Calculations on ScYO3 (space group R-3c) with DFT-PBEsol (remark: doubtful) yield a formation enthalpy of -3.40 eV/atom. With DFT-PBEsol, we obtain for ilmenite NaSbO$_3$ (space group No. 148) a frequency of the lowest Γ-point optical mode (negative values denote imaginary frequencies) of 151.0 cm^-1, a ⟨ε$_∞$⟩ of 3.307, an isotropically averaged refractive index n(λ → ∞) of 1.819 and a birefringence (n$_e$ − n$_o$) of -0.226. Experiment gives NaSbO3 (R-3) a refractive index of 1.75 (powder, commercial grade, about 95% pure) and a size of the birefringence of 0.21 (at 589 nm, optically negative, rotary compensator).